DFT results

[DFT-PBE] SnGeSi₁₄ (#111): volume = 21 Å³ per atom
[DFT-r2SCAN] Cd₃SSe₂ (#146), under biaxial strain of +3% in the (0001) plane, other dimensions fixed (remark: doubtful): energy relative to the unstrained cell = 16.50 meV/atom
[PBE+D3(BJ)] MoSSe (P63mc), +1.6% uniaxial strain along [1-100]: lattice constant a = 3.248 Å, lattice constant c = 12.34 Å, density = 6.158 g/cm³, mean distance to the nearest neighbour = 2.444 Å, shortest distance from Mo to its first shell of neighbours = 2.404 Å, longest distance from Mo to its first shell of neighbours = 2.537 Å
[DFT-PBE] Au₄PbSnP₄ (#38), P = 1 GPa: longest distance from Sn to its first shell of neighbours = 3.306 Å, change in volume = -1.214 %
[DFT (LDA)] GaN, applied [0001]–[112̄0] shear of +3.6%: calculated band gap = 1.6 eV; vs measured: unstrained GaN (wurtzite, P63mc): band gap = 3.5 eV
[GFN1-xTB (tight binding)] NbSe2, sheet, +1.5% uniaxial strain in its plane, at right angles to a shortest lattice vector, other dimensions held: calculated band gap = 0.0 eV
[DFT-PBEsol] CoPd₃Ni₂ (#38), under biaxial strain of +3% in the (001) plane, other dimensions fixed: density of states within about 0.2 eV of the Fermi level = 1.574 states/eV per atom, spin polarisation near the Fermi level = -79.21 %, largest spin moment on one atom = 2.041 μB, mean in-plane stress, positive in tension = 11.67 GPa
[rigid-ion Morse (force field)] ZrSiO4 (I41/amd), +1% biaxial strain in the (100) plane: volume = 11 Å³ per atom; vs measured: unstrained ZrSiO4 (I41/amd): volume = 10.94 Å³/atom (diffraction)